First-principles data

ordered InAs0.5P0.5 (space group P-4m2) by G0W0@r2SCAN → least direct gap by G0W0 from r2SCAN 0.83 eV, excess of the least direct gap over the band gap by G0W0 from r2SCAN 0.00 eV
CuInSeS (space group I212121) by G0W0@r2SCAN → least direct gap by G0W0 from r2SCAN 0.39 eV, excess of the least direct gap over the band gap by G0W0 from r2SCAN 0.00 eV; vs lab value: CuInSeS (alloy, I-42d): band gap = 1.2 eV
SiPN3 (space group P21), start: r²SCAN by G0W0@r2SCAN → least direct gap by G0W0 from r2SCAN 6.87 eV, excess of the least direct gap over the band gap by G0W0 from r2SCAN 0.09 eV
InSiTe3 (space group P-31m), start: r²SCAN by G0W0@r2SCAN → least direct gap by G0W0 from r2SCAN 1.19 eV, excess of the least direct gap over the band gap by G0W0 from r2SCAN 0.33 eV
PbSnTe2 (space group R-3m), start: r²SCAN by G0W0@r2SCAN → least direct gap by G0W0 from r2SCAN 0.75 eV, excess of the least direct gap over the band gap by G0W0 from r2SCAN 0.00 eV
ScGaO3 (space group P63cm) by G0W0@r2SCAN → least direct gap by G0W0 from r2SCAN 5.60 eV, excess of the least direct gap over the band gap by G0W0 from r2SCAN 0.08 eV
Mg4HgSe5 (space group R3m) by G0W0@r2SCAN → least direct gap by G0W0 from r2SCAN 2.02 eV, excess of the least direct gap over the band gap by G0W0 from r2SCAN 0.00 eV
Zn2Sb2O7 (space group C2/c) by G0W0@r2SCAN → least direct gap by G0W0 from r2SCAN 4.30 eV, excess of the least direct gap over the band gap by G0W0 from r2SCAN 0.02 eV
Ba2NbO3N (space group Cmcm) by G0W0@r2SCAN → least direct gap by G0W0 from r2SCAN 1.68 eV, excess of the least direct gap over the band gap by G0W0 from r2SCAN 0.00 eV
sapphire (aluminum oxide) by G0W0@r2SCAN → least direct gap by G0W0 from r2SCAN 9.70 eV, excess of the least direct gap over the band gap by G0W0 from r2SCAN 0.00 eV; vs lab value: band gap = 9.0 eV (sapphire, 300 K)
InSiS3 (space group P-31m) by G0W0@r2SCAN → least direct gap by G0W0 from r2SCAN 3.52 eV, excess of the least direct gap over the band gap by G0W0 from r2SCAN 0.51 eV
Li2B2Se5 (space group C2/c), start: r²SCAN by G0W0@r2SCAN → least direct gap by G0W0 from r2SCAN 3.15 eV, excess of the least direct gap over the band gap by G0W0 from r2SCAN 0.22 eV